Computed values

Calculations on NbZrSe₄ (space group P2/m) with LDA yield a volume per atom of 21.6 Å³/atom. Calculations on Na3Ag3Sb2 (space group R-3m) with PET-OMat-S+D3(BJ) (machine-learned potential) yield a volume per atom of 24.4 Å³/atom. When unstrained HgSe (F-43m) is measured, the volume is 27.98 Å³/atom (diffraction). With TPSSh, we obtain for zinc-blende HgSe (under biaxial strain of +1% in the (110) plane) a volume per atom of 30.6 Å³/atom. Experiment gives BN (F-43m) at ambient pressure a volume of 5.91 Å³/atom (diffraction). Calculations on r-BN (space group R3m) (at 2 GPa) with LDA yield a volume per atom of 8.2 Å³/atom.